DFT-PBE predicts that O5 Ti1 W1 [Amm2, orthorhombic] ((100)-plane biaxial strain: +1.5%, cell clamped out of plane) has a mean distance to the closest neighbouring atom of 1.907 Å, a distance from oxygen to the closest atom in its first coordination shell of 1.836 Å and a maximum first-shell bond length around oxygen of 2.052 Å.
DFT (LDA) gives MnFe2Pt4Co5 [Pmmm] a net magnetization of 1.33 Bohr magnetons per atom.
DFT-PBEsol gives Mo2 N5 Zr3 [R3̄m, rhombohedral] (under an applied pressure of 6 GPa) a density of states N(E) averaged over approximately E_F ± 0.2 eV of 0.477 states/eV per atom.
RPBE gives In1 N2 Sc1 [P4/mmm, tetragonal] (remark: doubtful: the gap is so narrow that the bands may be inverted) a hole effective mass m_h* harmonically averaged over directions of 0.552 m_0.
Experimentally, unstrained Ba4Sb2O (I4/mmm) has a volume of 33.55 Å³/atom (diffraction). PBE+D3(BJ) predicts that anti-Ruddlesden-Popper Ba₄Sb₂O (+3% [110] uniaxial strain) has a cell volume per atom of 36.0 A^3/atom.
HSE06@PBE gives Al1 Ga1 In2 O6 [P6̄m2, hexagonal] (biaxial ε_∥ = -0.5%, (0001) plane) a calculated band gap of 3.49 eV.
DFT-PBEsol gives cubic antiperovskite Ba₃NBi a cell volume per atom of 32.7 A^3/atom.
rigid-ion Morse (force field) gives Ge1 O4 Si1 [P4̄2₁m, tetragonal] ((001)-plane biaxial strain: +2%, cell clamped out of plane) a strain energy E_s of 12.17 meV/atom and an average in-plane normal stress (+ tensile, − compressive) of 10.25 GPa.
Experimentally, HfO2 (P21/c) has a volume of 11.53 Å³/atom (diffraction). r2SCAN+rVV10 predicts that hafnium oxide [P3̄m1, trigonal] has a cell volume per atom of 13.7 A^3/atom.
PBE+U predicts that EuIr12B6 [R-3m] has a net magnetization of 0.36 Bohr magnetons per atom.
DFT-PBEsol predicts that Al3 Ga4 N8 Sc1 [Pm, monoclinic] (-1% [100] uniaxial strain) has a conduction-band effective mass of 0.25 m_0.
In the lab, unstrained Sn (phase not stated) shows a density of 7.3 g/cm³ (293 K, higher of two allotrope values). DFT-PBEsol predicts that hexagonal diamond tin (biaxial ε_∥ = -1%, (112̄0) plane) has a lattice parameter along the a axis of 4.585 Å, a c of 7.500 Å, a theoretical density of 5.725 g/cm^3, a mean distance to the closest neighbouring atom of 2.811 Å, a distance from tin to the closest atom in its first coordination shell of 2.811 Å and a maximum first-shell bond length around tin of 2.822 Å.
r2SCAN+rVV10 predicts that tungsten hexachloride [Im3̄m, cubic] has a calculated band gap of 2.10 eV.
GFN1-xTB (tight binding) gives C6 Hf1 Si5 [P3m1, trigonal] (remark: doubtful) a conduction-band effective mass of 7.83 m_0.
PBE+D3(BJ) gives C1 S2 Ti2 [I4/mmm, tetragonal] (biaxial ε_∥ = -0.5%, (001) plane) (remark: doubtful) a c of 10.17 Å.
DFT-PBEsol predicts that Ga2 S1 Te1 [R3̄m, rhombohedral] has a density of states at the Fermi energy of 0.418 states/eV per atom and a ⟨v_F⟩ of 9.729 10⁵ m/s.
DFT-r2SCAN gives Mo1 S8 Sn3 [R3̄m, rhombohedral] (biaxial ε_∥ = +2.4%, (0001) plane) an ε_zz (z normal to the (0001) plane) of -1.010 %.
HSE06+D3(BJ) gives delafossite LaCuO₂ (remark: doubtful: the step to a band edge, which was taken from another method's bands, may not hold here) a calculated E_g (direct) of 4.164 eV.
Measurements on TiO2 (P42/mnm) find an electronic permittivity of 7.37 (rutile, weighted mean over directions) and a refractive index of 2.76 (rutile, average). revPBE predicts that rutile titanium dioxide has a lowest Γ-point phonon frequency excluding acoustic modes (imaginary reported as negative) of -140.4 cm^-1, a mean clamped-ion dielectric constant of 7.818 and a mean long-wavelength refractive index of 2.796.
rev-vdW-DF2 predicts that Hf1 S4 W1 [C2/m, monoclinic] (using the HfZrS₄ cell parameters) has a mean distance to the closest neighbouring atom of 2.499 Å and a mean W-site bond distance (CN = 6) of 2.488 Å.
PET-OMat-S (machine-learned potential) predicts that HfSnS4 [P-4m2] has a cell volume per atom of 21.9 A^3/atom.
PET-OMAD-S (machine-learned potential) gives Sc6CdB2Sb [P4/mmm] (+3.6% uniaxial strain along [001]) a cell volume per atom of 20.1 A^3/atom.
DFT-PBE gives IrPd3Si4 [Pm] a cell volume per atom of 14.9 A^3/atom.
DFT-PBEsol gives Pb10S9Se [C2/m] (remark: doubtful) a conduction-band effective mass of 0.14 m_0.